First-principles data

crystal, symmetry, case, theory, result, lab value
LiAu2, "P-3m1, no. 164", +2.4% biaxial strain in the (0001) plane, PBEsol, lowest ω_opt(Γ) (< 0 if imaginary) 39.47 1/cm, -
Ba2PdO3, "Immm, no. 71", +1.5% biaxial strain in the (001) plane, r2SCAN, unit-cell edge length a 3.902 Å; cell length b 4.166 Å; unit cell dimension c 13.20 Å; crystal density 6.642 g/cc; ⟨d_NN⟩ 2.249 Å; minimum first-shell coordination distance d_min of Pd 2.053 Å, "Ba2PdO3 (Immm): a = 3.836, b = 4.08, c = 13.335 Å (diffraction, on the paper's own axes)"